Calculated properties

tetragonal Ta₂Pd₁₈In₃Ga in I4/mmm by HSE03 => calculated band gap Eg 0.0 eV
monoclinic Sr₄IrPd in C2/c by DFT-r2SCAN => calculated band gap Eg 0.0 eV
LiYCu2P2, (10-10) film, about 14 Å thick by DFT-HSE06 => calculated band gap Eg 0.0 eV
orthorhombic Y₂AgSe in Cmcm, (001) surface, 4.1-Å-thick slab by DFT (LDA) => calculated band gap Eg 0.0 eV
tetragonal BaAuIn₃ in I4mm by DFT-HSE06 => calculated band gap Eg 0.0 eV
tetragonal ScFe₄As₂ in P4₂/mnm, (100) surface, 6.9-Å-thick slab by DFT-r2SCAN => calculated band gap Eg 0.0 eV
tetragonal V₃PdCu in I4mm, (110) surface, 8.5-Å-thick slab by HSEsol => calculated band gap Eg 0.0 eV
half-Heusler ScNiSb, (110) surface, 8.5-Å-thick slab by DFT-HSE06 => calculated band gap Eg 0.5 eV [experiment: bulk ScNiSb (F-43m): band gap = 0.38 eV (Arrhenius fit of resistivity)]
Ti3W3Al2 in R32, (10-10) surface, 6.1 Å film by r2SCAN+SOC => calculated band gap Eg 0.0 eV
BaNbRhAs2 in I-4m2, (100) surface, 8.2 Å film by DFT-HSE06 => calculated band gap Eg 0.0 eV
tetragonal ordered Cu₂Si₀.₇₅Ge₀.₂₅ in I4mm by DFT-PBEsol => calculated band gap Eg 0.0 eV
hexagonal Mg₃YZn₃ in P6₃/m, (0001) surface, 11.4-Å-thick slab by DFT-HSE06 => calculated band gap Eg 0.0 eV
cubic Ba₄Sr₄Cu₃AgSb₄ in P4̄3m by revPBE0 => calculated band gap Eg 1.1 eV
tetrataenite (FeNi), (110) surface, 8.7-Å-thick slab by DFT (LDA) => calculated band gap Eg 0.0 eV
monoclinic SnGeS₂Se₂ in P2₁/m, 2D sheet, 4-layer by EV93 => calculated band gap Eg 0.7 eV
SrNi₂In₂, film with its surfaces parallel to the (001) planes, thickness t ≈ 10 Å (ordered-cell indices) by DFT-HSE06 => calculated band gap Eg 0.0 eV
tetragonal BaAg₂BSe₄ in I4̄2m by DFT (LDA) => calculated band gap Eg 0.0 eV
tetragonal K₅PdAgO₂ in P4/mmm by vdW-DF-cx => calculated band gap Eg 0.2 eV
monoclinic La₄Pd₂Sn₅ in C2/m by DFT-r2SCAN => calculated band gap Eg 0.0 eV
monoclinic Sc₂V₂O₇ in C2/m, (010) surface, 13.3-Å-thick slab by DFT (LDA) (remark: doubtful: the cells may differ in a second way, such as a distortion that only some of them made, so their differences needn't come from the stated change) => calculated band gap Eg 0.0 eV
tetragonal Mg₄ScSe₅ in I4/mmm, (100) surface, 5.8-Å-thick slab by DFT-HSE06 => calculated band gap Eg 0.0 eV
orthorhombic KGeNO in Pca2₁, (100) surface, 8.6-Å-thick slab by DFT-r2SCAN => calculated band gap Eg 2.7 eV
Au2Ag2Sn in C2/c by DFT-PBEsol => calculated band gap Eg 0.0 eV
Ga2Al2B2As5P in C2 by vdW-DF2 => calculated band gap Eg 0.7 eV
monoclinic YScO₄ in Cm, (010) surface, 5.3-Å-thick slab by DFT-HSE06 => calculated band gap Eg 3.6 eV
Hf2ZrV2Se10 in C2/m by HSE06+D3(BJ) => calculated band gap Eg 0.0 eV
Nb2W2Mo in Fmm2 by DFT-HSE06 => calculated band gap Eg 0.0 eV
HfZr4N in P-1, (110) surface, 11.1 Å film by DFT-PBEsol => calculated band gap Eg 0.0 eV
NbCo₃, film with its surfaces parallel to the (0001) planes, ~14 Å thick, outermost Co replaced by Rh by HSEsol => calculated band gap Eg 0.0 eV
rhombohedral MgZn₃Se₃Te in R3m by rMS-RPBEl => calculated band gap Eg 1.0 eV
triclinic AgC₂S₂O₆F₆ in P1̄, 2D sheet, 2-layer by r2SCAN+rVV10 => calculated band gap Eg 0.0 eV
rhombohedral Zr₈C₄N in R3̄m by DFT-r2SCAN => calculated band gap Eg 0.0 eV